Calculated properties

1. tetragonal Mg8CuZn4 (I4/m, No. 87): r²SCAN elastic constant (C11) 74.4 GPa, elastic constant (C12) 33.0 GPa, elastic constant (C13) 37.2 GPa, elastic constant (C33) 81.8 GPa, elastic constant (C44) 30.7 GPa, elastic constant (C66) 13.7 GPa
2. SrHf(BO3)2 (R-3): r²SCAN elastic constant (C15) -14.5 GPa
3. monoclinic ZnMoF5 (P2_1/c, No. 14): r2SCAN+U elastic constant (C44) 13.5 GPa, elastic constant (C55) 19.8 GPa, elastic constant (C66) 34.6 GPa, elastic constant (C15) 0.8 GPa, elastic constant (C25) 5.9 GPa, elastic constant (C35) -13.6 GPa
4. monoclinic Ag3RhF6 (P2_1/c, No. 14): r²SCAN elastic constant (C46) -3.8 GPa
5. orthorhombic Ca3SbP (Pmmn, No. 59): r2SCAN+rVV10 elastic constant (C44) 27.0 GPa, elastic constant (C55) 39.9 GPa, elastic constant (C66) 29.2 GPa
6. Gd3(BO3)S3 (P-1): r²SCAN elastic constant (C24) -14.0 GPa, elastic constant (C25) 7.6 GPa, elastic constant (C26) 4.4 GPa, elastic constant (C34) -1.5 GPa, elastic constant (C35) 5.9 GPa, elastic constant (C36) -3.4 GPa
7. monoclinic gallium bromide (P2_1/c, No. 14): r2SCAN+rVV10 elastic constant (C44) 9.8 GPa, elastic constant (C55) 7.6 GPa, elastic constant (C66) 7.5 GPa, elastic constant (C15) -0.9 GPa, elastic constant (C25) -0.7 GPa, elastic constant (C35) 2.2 GPa
8. triclinic C12H10O2 (P-1, No. 2): r2SCAN+rVV10 elastic constant (C44) 5.8 GPa, elastic constant (C55) 9.4 GPa, elastic constant (C66) 8.6 GPa, elastic constant (C14) -1.3 GPa, elastic constant (C15) -2.2 GPa, elastic constant (C16) 5.3 GPa
9. Pd2SnTe (P-6m2): r²SCAN elastic constant (C11) 144 GPa, elastic constant (C12) 102 GPa, elastic constant (C13) 79.7 GPa, elastic constant (C33) 155 GPa, elastic constant (C44) 44.4 GPa
10. NdCrOS2 (C2/m): r²SCAN elastic constant (C11) 186 GPa, elastic constant (C12) 74.2 GPa, elastic constant (C13) 69.8 GPa, elastic constant (C22) 203 GPa, elastic constant (C23) 75.5 GPa, elastic constant (C33) 217 GPa
11. tellurobismuthite (dibismuth tritelluride): r2SCAN+rVV10 elastic constant (C11) 70.1 GPa, elastic constant (C12) 18.8 GPa, elastic constant (C13) 18.5 GPa, elastic constant (C33) 32.2 GPa, elastic constant (C44) 19.5 GPa, elastic constant (C14) -10.2 GPa; vs measured: C11 68.5 GPa (280 K, ultrasound), C12 21.77 GPa (single crystal, 300 K), C13 27.04 GPa (single crystal, 300 K), C33 47.68 GPa (single crystal, 300 K, sound velocity), C44 27.38 GPa (single crystal, 300 K)
12. orthorhombic SrYCuSeS2 (Cmcm, No. 63): r²SCAN (remark: elastically unstable) elastic constant (C11) 136 GPa, elastic constant (C12) 36.2 GPa, elastic constant (C13) 19.8 GPa, elastic constant (C22) 79.4 GPa, elastic constant (C23) 26.5 GPa, elastic constant (C33) 99.9 GPa